Computed values

PET-OMAD-S+D3(BJ) (machine-learned potential) run on wurtzite beryllium telluride in P6_3mc, No. 186 (remark: without LO-TO splitting) finished: highest zone-center phonon frequency = 531 cm-1; vs measured: BeTe (F-43m): highest zone-centre phonon = 461 cm⁻¹ (film, Raman scattering)
GFN1-xTB (tight binding) run on ordered Mo0.25W0.75S2 in Imm2, No. 44, biaxially strained by -3% in the (010) plane finished: hole mass (harmonic mean over directions) = 0.981 m_e, energy relative to the unstrained cell = 23.05 meV/atom, mean in-plane stress, positive in tension = -7.577 GPa
DFT-r2SCAN run on mohite (dicopper tin trisulfide) finished: lattice constant a = 6.641 Å, lattice constant b = 11.50 Å, lattice constant c = 6.663 Å, density = 4.740 g/cm³, mean distance to the nearest neighbour = 2.313 Å, β of the conventional cell = 109.7 °; vs measured: a = 6.653, b = 11.537, c = 6.665 Å (single crystal, single-crystal X-ray diffraction, on the paper's own axes), density = 4.708 g/cm³ (monoclinic, single crystal, X-ray density)
DFT (LDA) run on ordered HgS0.6Te0.4 in I4/mmm, No. 139 finished: formation energy = -0.1 eV/atom
DFT-PBE run on NbAs2 (niobium diarsenide) in C2/m, No. 12, C2 starting geometry finished: energy relative to the C2/m structure = 0.00 meV/atom
DFT-PBEsol run on ordered ZnS0.5Se0.5 in P-4m2, No. 115 finished: volume = 21 Å³/atom
DFT-PBE run on skutterudite CoAs3 in Im-3 finished: volume = 18 Å³/atom; vs measured: volume = 17.26 Å³/atom (diffraction)
SevenNet-0 (machine-learned potential) run on ordered TiSn0.5Si0.5O4 in Pmmm, No. 47 finished: formation energy = -2.5 eV/atom